First-principles data

Compound & Symmetry & System & Theory & Remark & Result & measured \\
\hline
Al$_{3}$Pt$_{2}$La$_{5}$ & Cmcm, orthorhombic & - & DFT (r2SCAN) & - & magnetic moment 0.00 μB/atom & - \\
wolframite-type manganese molybdate & P2/c, monoclinic & - & r2SCAN+U & - & stabilization energy of the lowest collinear or noncollinear state relative to the ferromagnet 6 meV per magnetic atom & - \\
MoZn$_{3}$N$_{4}$ & Pmn2$_{1}$, orthorhombic & - & DFT (r2SCAN) & - & bulk modulus B 160 GPa & - \\
inverse spinel zinc orthostannate & P4$_{1}$22, tetragonal & temperature: 300 & Boltzmann equation in r2SCAN & - & lattice thermal conductivity (κ$_{xx}$ + κ$_{yy}$ + κ$_{zz}$)/3 at 300 K (r2SCAN, BTE) 9.40 W/(m·K); lowest directional κ$_{L}$ at 300 K (r2SCAN) 9.30 W/(m·K); maximum-to-minimum directional phonon thermal conductivity ratio at 300 K from the r²SCAN functional 1.03; mean phonon Γ/ω (r2SCAN, 300 K) 2.2 %; relative coherence contribution to the lattice thermal conductivity at 300 K (BTE, r2SCAN) 5.32 % & - \\
(100) tetragonal strontium titanate surface & - & - & r2SCAN+U & - & VBM depth below vacuum 6.47 eV & SrTiO3 (cubic perovskite, Pm-3m): ionisation energy 7.5 eV ((001) face, photoelectron spectroscopy) \\
BaIn2As2 & P2/m & temperature: 300, bands: hse06, carriers: electrons, doping: 18 & r2SCAN's bands fitted to HSE06's (with spin-orbit coupling) & - & E$_{g}$ of the adopted band structure in HSE06 with spin-orbit interaction 0.61 eV & - \\
potassium tetrafluoroferrate(III) & Cmcm, orthorhombic & - & r2SCAN+U & - & enthalpy of formation -2.84 eV per atom & - \\
LaCsSe$_{2}$ & R$\bar{3}$m, rhombohedral & - & Boltzmann equation in r2SCAN & - & relative coherence contribution to the lattice thermal conductivity at 300 K (BTE, r2SCAN) 2.86 %; ratio of largest to smallest principal lattice thermal conductivity at 300 K from the phonon Boltzmann equation at the r²SCAN level 1.67; r2SCAN BTE phonon thermal conductivity κ$_{ph}$ in the direction of poorest heat conduction at 300 K 1.42 W/(m·K); mean phonon Γ/ω (r2SCAN, 300 K) 2.1 %; average lattice thermal conductivity at 300 K (r2SCAN) 2.06 W/(m·K) & - \\
Cu2VO3(AsO4) & Cc & temperature: 300 & Boltzmann equation in the hybrid HSE06 & without scattering by spins & average lattice thermal conductivity at 300 K from the Boltzmann transport equation (HSE06) 1.89 W/(m·K); phonon thermal conductivity κ$_{ph}$ in the direction where it is lowest, from the Boltzmann equation with HSE06 at 300 K 1.17 W/(m·K); lattice thermal conductivity anisotropy ratio κ$_{max}$/κ$_{min}$ at 300 K (BTE, HSE06) 2.15 & - \\
AlInTe$_{3}$ & Cc, monoclinic & - & DD-r2SCANH with spin-orbit coupling & - & theoretical band gap E$_{g}$ 1.69 eV & - \\
sulvanite-type copper vanadium telluride & - & - & HSE06, with r2SCAN's spin-orbit correction & - & theoretical photodiode band gap 1.01 eV & - \\
In$_{2}$PbK$_{2}$O$_{6}$ & C2/m, monoclinic & - & AMSET without the carriers' screening of phonons (r2SCAN's bands fitted to HSE06's, with spin-orbit coupling) & - & electron mobility at 900 K (AMSET) 8 cm² V⁻¹ s⁻¹; n-type PF_max at 900 K calculated with AMSET 2.1 μW/(cm K²); AMSET-predicted Seebeck coefficient α at 900 K for 10¹⁹ cm⁻³ electron doping -312 μV/K; peak dimensionless figure of merit for electron carriers at 900 K with an assumed phonon thermal conductivity κ$_{ph}$ 0.17; AMSET electron mobility along the second-best axis at 900 K 10 cm² V⁻¹ s⁻¹; Fröhlich scattering rate for electrons in the pristine material at 900 K 480.3 per ps & - \\
NbLaSi$_{3}$ & I4mm, tetragonal & - & DFT (PBEsol) & - & logarithmically averaged phonon energy ħω_log 14.8 meV; intrinsic London penetration depth 83 nm; superconducting coherence length in the clean limit 58 nm; relative spread of the superconducting gap Δ$_{k}$ across the Fermi surface 48 %; twice the first moment of the Eliashberg function α²F(ω) 312 meV² & - \\
Tc$_{5}$Si$_{3}$ & I4/mcm, tetragonal & - & DFT (r2SCAN) & - & G-modulus 112 GPa; modulus of elasticity 297 GPa & - \\
1T''-niobium ditelluride & - & - & r2SCAN, with independent particles & - & imaginary part of the film's refractive index at 365 nm 2.00; n (film, λ = 365 nm) 2.95 & - \\
Y2ScN3 & P-3m1 & - & r2SCAN+rVV10 & - & bulk modulus B 184 GPa & - \\
TiHf$_{7}$O$_{16}$ & P1, triclinic & - & Boltzmann equation in r2SCAN & - & relative coherence contribution to the lattice thermal conductivity at 300 K (BTE, r2SCAN) 14.00 %; ratio of largest to smallest principal lattice thermal conductivity at 300 K from the phonon Boltzmann equation at the r²SCAN level 1.39; r2SCAN BTE phonon thermal conductivity κ$_{ph}$ in the direction of poorest heat conduction at 300 K 3.94 W/(m·K); mean phonon Γ/ω (r2SCAN, 300 K) 2.3 %; average lattice thermal conductivity at 300 K (r2SCAN) 4.64 W/(m·K) & - \\
CrAgF$_{4}$ & P2$_{1}$/c, monoclinic & - & hybrid DFT (HSE06) & - & theoretical band gap E$_{g}$ 4.13 eV & - \\
(10$\bar{1}$) Nb$_{2}$TaC$_{2}$ surface & C2/c, monoclinic & - & DFT (r2SCAN) & - & surface formation energy 2.24 J m-2 & - \\
ZnSrPF & P4/nmm, tetragonal & - & DFT (r2SCAN) & - & density 4.65 g/cm3; ΔE vs. competing phases -8 meV atom⁻¹; atomisation energy per atom 4.00 eV per atom & - \\
Zr2Co2In & P4/mbm & - & revTPSS & - & enthalpy of formation -0.36 eV per atom & - \\
ZrZn2 & P63/mmc & - & phonons alone in PBEsol, with the spins held in order, at 300 K & - & phonon-limited electron MFP at 300 K 3.0 nm; intrinsic (phonon-limited) resistivity ρ at 300 K 65.67 μΩ·cm & - \\
β-V2O5 & P21/m & element: O, site: O4 & BSE on r2SCAN & - & energy of the first O K-edge peak below the conduction band minimum (BSE) 1.2 eV; oxygen K-edge XANES linear dichroic signal 8.13 Mb & - \\
Ru$_{3}$Si$_{7}$ & Im$\bar{3}$m, cubic & wavelength: 555, thickness: 200 & PBEsol, from the optical spectrum & - & Drude plasma frequency 2.94 eV & - \\
Sn$_{3}$HgSbP & P2$_{1}$/m, monoclinic & - & derived from Eliashberg theory (on r2SCAN's linear response, with PBEsol's spin-orbit correction) & - & defect-free depairing current density j$_{dp}$ 11.3 MA/cm² & - \\
MnZn$_{3}$Se$_{4}$ & P$\bar{4}$3m, cubic & - & HSE06, on the structure from r2SCAN+rVV10, of the electrons alone, at long wavelengths & - & n$_{max}$ − n$_{min}$ 0.000; index of refraction (n) 2.423 & - \\
InNi$_{5}$Sc$_{12}$ & Immm, orthorhombic & - & isotropic Eliashberg theory in r2SCAN & - & r2SCAN superconducting transition temperature from isotropic Eliashberg theory 2.9 K & - \\
AgSr$_{8}$N$_{4}$ & R$\bar{3}$m, rhombohedral & - & r2SCAN+rVV10 & - & volume per atom 28.5 Å³/atom & - \\
(001) TaTi$_{2}$C surface & C2/m, monoclinic & - & DFT (r2SCAN) & - & surface formation energy 2.37 J m-2 & - \\
InGeSe & R$\bar{3}$m, rhombohedral & - & TASK & - & theoretical direct–fundamental bandgap difference (TASK) 0.00 eV & - \\
ZnIn5 & I4/mcm & - & DFT (r2SCAN) & - & volume per atom 24.8 Å³/atom & - \\
manganese(IV) selenite & P2$_{1}$/c, monoclinic & start: r²SCAN & spin-polarised G0W0@r2SCAN (with r2SCAN+U's spin-orbit coupling added) & - & fundamental gap from one-shot GW on top of r2SCAN with SOC included 3.34 eV; conduction band edge spin splitting (r2SCAN+G0W0 with SOC) 0.44 eV; onset of unoccupied d states measured from the conduction band bottom (G0W0+SOC, r2SCAN starting point) 0.00 eV & - \\